Ti₆Sn₂O [I4/mmm, no. 139], (100) surface plane by r2SCAN -> γ_surf 1.6 J m⁻²
BaBi₂O₄ [C2/m, no. 12] by perturbation theory (r2SCAN) -> clamped-ion permittivity ε_∞ used for AMSET transport calculations 4.0
ordered Mg₀.₁₂₅Cd₀.₈₇₅Te [F4̄3m, no. 216] by r2SCAN+rVV10 -> net magnetic moment μ 0.0 μ_B/atom
Cd(SH)Br [P63mc] by r2SCAN+rVV10 -> B_0 26 GPa
Ni₃In₇ [Im3̄m, no. 229] by Boltzmann equation in r2SCAN -> ratio of coherence conductivity κ_c to total lattice thermal conductivity κ_L at 300 K (BTE with the r2SCAN functional) 11.95 %, r2SCAN BTE mode-averaged phonon linewidth normalized by frequency at 300 K 3.82 %
KCu6P2 [P4/mmm] by r2SCAN -> heat of formation -0.2 eV per atom
Mn₂Pt₅Ge [Pbam, no. 55], (041) surface plane by r2SCAN+rVV10 -> γ_surf 1.8 J m⁻²
Zr₃O [R3̄c, no. 167] by r2SCAN, with independent particles -> imaginary part of the film's refractive index at 193 nm 2.03, n_film(193 nm) 1.24, thickness for OD 3 at 193 nm 55 nm
YMoO₃ [Pnma, no. 62], temperature: 300 by PBEsol -> τ_4ph⁻¹/τ_tot⁻¹ of heat-carrying modes (300 K, BTE, PBEsol) 16.5 %, phonon mean free path at 50% cumulative lattice thermal conductivity at 300 K (BTE, PBEsol) 8.5 nm
ZnBeSi₂N₄ [I4̄, no. 82] by ensemble Monte Carlo (on r2SCAN's valleys corrected by HSE06) -> v_drift (electrons, F = 100 kV/cm) 1.66 10⁷ cm/s
MnSn₄ [I4/mmm, no. 139] by r2SCAN -> mean atomic volume 26 A^3/atom
alpha-CdSO₄, (011) surface plane by r2SCAN+rVV10 -> γ_surf 0.5 J m⁻²
LiNiMnO4 [Imma], temperature: 300 by Boltzmann equation in the hybrid HSE06 -> average phonon broadening relative to mode frequency at 300 K from the BTE with the HSE06 hybrid functional 0.71 %, off-diagonal share of the lattice thermal conductivity at 300 K in an HSE06 BTE calculation 1.62 %
RuTe₂ [Pa3̄, no. 205] by HSE06 -> calculated energy band gap 0.7 eV; vs lab value: band gap = 0.39 eV (single crystal, optical absorption)
Zr3Rh5 [Cmcm], (113) surface by r2SCAN -> γ_surf 2.1 J m⁻²
alpha-Nb₂C [Pnma, no. 62] by r2SCAN -> mean atomic volume 14 A^3/atom
In₃Sb₅O₁₂ [I4̄3m, no. 217] by HSE06 -> calculated energy band gap 3.5 eV
Ba₂Te₃ [I4₁md, no. 109] by r2SCAN -> calculated direct gap E_g^dir 0.42 eV
Ta₄NbB₆ [Cmmm, no. 65] by r2SCAN -> avg. imaginary dielectric constant from band-to-band transitions (800–2500 nm) 38.5, mean absorption cross section per unit volume of a small sphere in water at wavelengths from 700 to 1350 nm 5.1 μm² per μm³, mean absorption cross section per unit volume of a small sphere in water at wavelengths from 400 to 700 nm 14.7 μm² per μm³
AgIn₃As₂Se₂ [P4̄m2, no. 115] by r2SCAN+rVV10 -> B_0 56 GPa
zinc-blende CdS, temperature: 300 by r2SCAN+rVV10 -> c-axis κ_lat at 300 K from first-principles Boltzmann transport (r²SCAN) 12.69 W/(m K); vs lab value: CdS (greenockite, P63mc): thermal conductivity = 16 W/(m K) (along c)
ScTeSe [Cmcm, no. 63] by r2SCAN+rVV10 -> mean atomic volume 26 A^3/atom
InSbSe3 [P21/m] by perturbation theory for the dielectric response (r2SCAN) -> ε_∞ (polaron model input) 13.79
LuScN₂ [R3̄m, no. 166] by HSE06 -> calculated energy band gap 0.8 eV